First-principles data

Within r2SCAN meta-GGA, Ru3CoAl4 (I4/mmm, no. 139) (+1% (110) biaxial strain) is found to have a mean atomic volume of 13.0 Å3/atom.
Within MACE-MPA-0 (machine-learned potential), hexagonal lithium peroxide (P63/mmc, no. 194) (uniaxial strain ∥ [1-100]: +0.75%) is found to have a mean atomic volume of 8.7 Å3/atom. As measured, unstrained LiO (P63/mmc) has a volume of 8.47 Å³/atom (diffraction).
Within MACE-MPA-0 (machine-learned potential), manganese(II) nitride (I4/mmm, no. 139) is found to have a mean atomic volume of 9.4 Å3/atom.
alpha-B2O3 (P3121) (started as P3121) was studied in r2SCAN meta-GGA, where its mean atomic volume equals 9.1 Å3/atom. Experimentally, it has a volume of 9.05 Å³/atom (diffraction).
Within PET-OMAD-S+D3(BJ) (machine-learned potential), C12H4Br4O2 (P21/c, no. 14) is found to have a mean atomic volume of 13.6 Å3/atom. In the lab, C12H4Br4O2 (P21/c) shows a volume of 14.55 Å³/atom (100 K, diffraction).
Within MACE-MPA-0+D3(BJ) (machine-learned potential), H4Hg2N2BrCl (Pmm2, no. 25) is found to have a mean atomic volume of 16.3 Å3/atom.
Zn7HgSe7Te (P3m1, no. 156) was studied in r2SCAN meta-GGA, where its mean atomic volume equals 24.3 Å3/atom.
Within PET-OMat-S (machine-learned potential), Sr3RuFe2O9 (P-3m1, no. 164) (+0.5% (11-20) biaxial strain) is found to have a mean atomic volume of 12.5 Å3/atom.
kesterite CZTS (uniaxial strain ∥ [110]: -1.2%) was studied in r2SCAN meta-GGA, where its mean atomic volume equals 19.7 Å3/atom. As measured, unstrained Cu2ZnSnS4 (I-4) has a volume of 20.02 Å³/atom (293 K, diffraction).
Within r2SCAN meta-GGA, HfZrSn2As2 (Pmma) is found to have a mean atomic volume of 21.6 Å3/atom.
Within rev-vdW-DF2, CuInBr4 (C2/m) (-1.2% biaxial strain in the (100) plane) is found to have a mean atomic volume of 26.6 Å3/atom.
RhSnTe (P21/c) (at 1 GPa) was studied in DFT (PBEsol), where its mean atomic volume equals 21.8 Å3/atom.
BaPtGe2 (R-3m) was studied in DFT (PBEsol), where its mean atomic volume equals 23.0 Å3/atom.
cadmium indate (P-42m, no. 111) was studied in DFT (PBEsol), where its mean atomic volume equals 17.4 Å3/atom. When CdIn2O4 (Fd-3m) is measured, the volume is 13.75 Å³/atom (diffraction).
Within MACE-MPA-0 (machine-learned potential), Y4Au4SiGe3 (Cm, no. 8) (-1.2% (010) biaxial strain) is found to have a mean atomic volume of 20.7 Å3/atom.
ScTaNi4Ga2 (P-6m2, no. 187) was studied in r2SCAN meta-GGA, where its mean atomic volume equals 13.8 Å3/atom.